Crystal	Space group	System	Method	Remark	Highest optical phonon frequency at Γ [cm^-1]	expt.
BaCdSnH2	P3m1	-	MACE-MPA-0 (machine-learned potential)	without LO-TO splitting	1193	-
O3-NaScO2	-	-2.4% uniaxial strain along [0001]	PET-MAD-S 1.6+D3(BJ) (machine-learned potential)	without LO-TO splitting	547	-
wurtzite GaN	P63mc	+1.5% biaxial strain in the (11-20) plane	Stillinger-Weber (force field)	without LO-TO splitting	853	unstrained GaN (P63mc): highest zone-centre phonon 692 cm⁻¹ (300 K, inelastic x-ray scattering)
In2O3	C2/m	-	PBE	without LO-TO splitting	612	In2O3 (Ia-3): highest zone-centre phonon 636 cm⁻¹ (at 10 K, by Raman spectroscopy, on a single crystal)
Sr3HfTi2O9	P-3m1	-	MACE-MPA-0 (machine-learned potential)	without LO-TO splitting	827	-
La5Sb3	P63/mcm	-	r²SCAN	without LO-TO splitting	145	-
Al3SbAs2	P3m1	-4.5% biaxial strain in the (0001) plane	PBE	without LO-TO splitting	381	-
orthorhombic BaTiO3	-	-	PBEsol	without LO-TO splitting	515	highest zone-centre phonon 532 cm⁻¹ (Raman scattering)
ordered AuCl0.5Br0.5	P4/mmm	-	PBE	without LO-TO splitting	182	-
SnSi2GeO8	C2	+3.6% uniaxial strain along [010]	PET-OMat-S (machine-learned potential)	without LO-TO splitting	1061	-
alpha-quartz SiO2	P3121	-	PET-MAD-S 1.6 (machine-learned potential)	without LO-TO splitting	1113	highest zone-centre phonon 1157 cm⁻¹ (1.5 K, infrared reflectivity fit)
AgBiCl4	-	two-dimensional crystal, on the lattice of NaBiCl4	PBEsol	without LO-TO splitting	240	-
rock-salt TiN	Fm-3m	-	LDA	without LO-TO splitting	552	-
marcasite-type RuSb2	Pnnm	-1% biaxial strain in the (001) plane	r²SCAN	without LO-TO splitting	254	-
HfZr2SiO8	C222	-	MACE-MPA-0 (machine-learned potential)	without LO-TO splitting	796	-
Mg2ZnO3	Immm	+3% biaxial strain in the (001) plane	PBEsol	without LO-TO splitting	472	-
Ga	Cmce	-4.5% biaxial strain in the (001) plane, other dimensions held	PET-OMAD-S (machine-learned potential)	without LO-TO splitting	272	unstrained Ga (Cmce): highest zone-centre phonon 246 cm⁻¹ (Raman scattering)
rock salt CsCl	-	+2% uniaxial strain along [110]	PBEsol	without LO-TO splitting	99	CsCl (Pm-3m): highest zone-centre phonon 101 cm⁻¹ (film, far-infrared transmission)
tetrataenite (FeNi)	-	-1% uniaxial strain along [110]	EAM (force field)	without LO-TO splitting	507	-
cubic GaAs	-	-1% uniaxial strain along [001]	WC	without LO-TO splitting	268	unstrained GaAs (F-43m): highest zone-centre phonon 268.2 cm⁻¹ (far-infrared ellipsometry)
Pt2GeSi	Pmc21	-	PET-OMat-S (machine-learned potential)	without LO-TO splitting	369	-
Nb3Mo3CuAl	Pmm2	-	PET-OMat-S (machine-learned potential)	without LO-TO splitting	330	-
In2GaPAs2	P-4m2	-	PET-MAD-S 1.6+D3(BJ) (machine-learned potential)	without LO-TO splitting	340	-
cubic perovskite PbSnO3	-	-	PBE	without LO-TO splitting	636	-
IrSi2	Fm-3m	-	PET-OMAD-S (machine-learned potential)	without LO-TO splitting	307	-
Hf4CN2	I-4m2	-	PET-OMat-S (machine-learned potential)	without LO-TO splitting	583	-
SmAuGa3	I-4m2	-	MACE-MPA-0 (machine-learned potential)	without LO-TO splitting	250	-
Cs2Zn3N2S	P6/mmm	-	PET-OMat-S (machine-learned potential)	without LO-TO splitting	814	-
YNbO4	P21/c	-	MACE-MPA-0 (machine-learned potential)	without LO-TO splitting	769	YNbO4 (M fergusonite (monoclinic), C2/c): highest zone-centre phonon 815 cm⁻¹ (powder, Raman-active modes only, Raman spectroscopy)
LaIn3	Pm-3m	-	PET-OMat-S (machine-learned potential)	without LO-TO splitting	134	-
chalcopyrite BeGeP2	-	-3% uniaxial strain along [001]	PBEsol	without LO-TO splitting	626	-
ordered Na0.75Li0.25S	P-3m1	-	SevenNet-l3i5+D3(BJ) (machine-learned potential)	without LO-TO splitting	407	-